TiTaCAl (11-20) (space group #160), 9.2 Å thick film by optB88-vdW (remark: doubtful: it includes the strain energy of another functional's geometry) -> surface energy σ 2.63 J/m2
MgCdSn2Si4O12 (space group #5) by r2SCAN meta-GGA -> mean atomic volume 12.3 A^3/atom
GeNiSi (1 1 0) (space group #216), 3.9 Å thick film by DFT (PBEsol) -> work function Φ 4.56 eV
AuBr (space group P42/ncm) by HSE06@PBE -> calculated smallest direct gap 2.405 eV
CuZnS2 (space group #115), neutral S monovacancy (V_S), pure-element reservoirs, 32-atom supercell by DFT-LDA (remark: doubtful: it includes the strain energy of another functional's geometry) -> energy of formation 1.62 eV
beta-Ge3N4 by HSE06 hybrid DFT -> calculated maximum bandgap in the neighbourhood of the Fermi energy 3.236 eV, calculated energy gap between occupied and unoccupied states 3.236 eV
CoFe (10-10) (space group #166), 4.3 Å thick film by DFT (PBE) -> density of states within about 0.2 eV of the Fermi energy 1.070 states/eV per atom, spin polarisation in the vicinity of the Fermi level -68.98 %, maximum spin magnetic moment on a single atom 2.998 μ_B
SrAg2Si2 (space group I4/mmm) by SevenNet-0 (machine-learned potential) -> mean atomic volume 20.7 A^3/atom; vs observed: volume 20.11 Å³/atom (diffraction)
In3AlP4 (space group Cm), (010) surface, 8.3 Å film by HSE06@PBE -> calculated energy gap 2.11 eV; vs observed: In3AlP4 (alloy, P63mc): band gap 2.05 eV (nanostructure, 300 K, cathodoluminescence)
ZnTa2O6 (0 0 1) (space group #5), 11.7 Å thick film by HSE06@PBE -> calculated smallest direct gap 5.796 eV; vs observed: bulk ZnTa2O6 (Pbcn): band gap 4.36 eV
In2GaSb2As (space group Cm), Mg substituting for Ga, 1 in 6 by DFT (PBE) -> a-axis lattice constant 14.89 Å, lattice parameter b 4.492 Å, unit-cell edge length c 6.372 Å, average distance from the dopant site to its 4 nearest neighbors 2.749 Å, per-atom volume change ΔV/V0 0.670 %
AuSn4, (001) film, about 10 Å thick by DFT (PBE) -> a-axis lattice constant 6.665 Å, lattice parameter b 11.98 Å, mean nearest-neighbor separation 2.829 Å, thickness t measured between outermost atomic centres 8.875 Å
HfZrS4 (space group #164), Cl substitutional on S (Cl_S) (site 2 of 4), 1-in-24 replacement by PBE+D3(BJ) (remark: doubtful) -> net spin magnetic moment per cell 0.462 μ_B, maximum spin magnetic moment on a single atom 0.080 μ_B
MgCdTe2 (space group #156) by DFT (PBEsol) (remark: doubtful) -> ⟨ε∞⟩ 6.923, directionally averaged long-wavelength refractive index 2.631
Sc4O3Se2S (space group #5) by SevenNet-l3i5 (machine-learned potential) -> ΔEf -2.40 eV/atom
Zr2Si (space group #140) by DFT (PBE) -> density of states within about 0.4 eV of the Fermi energy 0.566 states/eV per atom
Ga2AlAsSb2 (space group #44), neutral Ga monovacancy (V_Ga) (next to 4 Sb), calculated in a cell of 30 atoms by DFT (PBE) -> average outward relaxation of the first-neighbor shell around the defect -0.377 Å, maximum host-atom displacement Δr_max 0.392 Å
Co2RuAl3 (space group #164) by PW91 -> density of states within about 0.4 eV of the Fermi energy 0.344 states/eV per atom
Sr2HfZrO6 (space group #123) by PET-OMat-S (machine-learned potential) -> isotropic shear modulus μ (Hill approximation) 93.36 GPa, Hill Young's modulus EH 233.9 GPa, elastic modulus C11 276.0 GPa, elastic modulus C12 121.3 GPa, elastic modulus C13 74.77 GPa, elastic modulus C33 323.0 GPa
AlBNSb (11-20) (space group #160), 10.2 Å thick film by DFT (PBEsol) -> mean nearest-neighbor separation 1.793 Å, separation of the film's two opposite outermost atomic planes 9.618 Å, minimum nearest-neighbour distance 1.413 Å
Hf6C5 (space group C2/m), neutral Hf vacancy (site 2 of 2), 33-atom cell, C-rich by r2SCAN meta-GGA -> energy of formation 5.03 eV
Ge3Si (space group #10), P substitutional on Ge (P_Ge) (next to 3 Ge and 1 Si), 1-in-24 replacement by r2SCAN meta-GGA -> energy of substitution 0.46 eV
HfZrO4 (1 0 0) (space group #119), 8.0 Å thick film by DFT (PBE) -> E_vac − E_VBM 6.72 eV
B1 PbTe, Sb substitutional on Te (Sb_Te), 1-in-16 replacement by r2SCAN meta-GGA -> a-axis lattice constant 6.516 Å, average distance from the dopant site to its 6 nearest neighbors 3.178 Å, per-atom volume change ΔV/V0 -0.960 %
orthorhombic GeS (space group Pnma), sheet, 3 layers by r2SCAN+rVV10 -> calculated energy gap 1.55 eV; vs observed: GeS (Pnma): band gap 1.6 eV (nanostructure, 60 layers, absorption edge)
YZnAsO (space group P4/nmm), (100) surface, 7.9 Å film by HSE06@PBE -> CBM depth below vacuum 2.48 eV
NaBiS2 (0 1 0) (space group #43), 5.8 Å thick film by DFT (PBE) -> CBM depth below vacuum 3.88 eV
Bi2In2As3Br3 (space group #8), freestanding sheet, 1L by HSE06@PBE (remark: doubtful) -> CBM depth below vacuum 4.70 eV
Mo2S2SeTe (space group #156), neutral antisite Se on the S sublattice (Se_S) (site 1 of 2), (0001)-oriented, in-plane biaxial strain of -3%, supercell size 24 atoms by PBE+D3(BJ) -> average outward relaxation of the first-neighbor shell around the defect 0.026 Å, maximum host-atom displacement Δr_max 0.027 Å
OsFeSb3As (space group #6), P substitutional on Sb (P_Sb) (next to 2 Fe, 1 Os and 3 Sb), 16.7% P doping by MS2 -> density of states within about 0.4 eV of the Fermi energy 0.234 states/eV per atom
zinc-blende GaP (space group F-43m), (110) surface, 9.6 Å film by PBEsol+D3 -> E_vac − E_VBM 5.33 eV; vs observed: ionisation energy 5.98 eV (single crystal, (110) face, 1x1 surface)
MgCd5S3Te3 (space group #6), neutral S monovacancy (V_S) (next to 2 Cd and 2 Mg), calculated in a cell of 24 atoms by HSE06@PBE -> calculated maximum bandgap in the neighbourhood of the Fermi energy 1.622 eV, calculated energy gap between occupied and unoccupied states 1.622 eV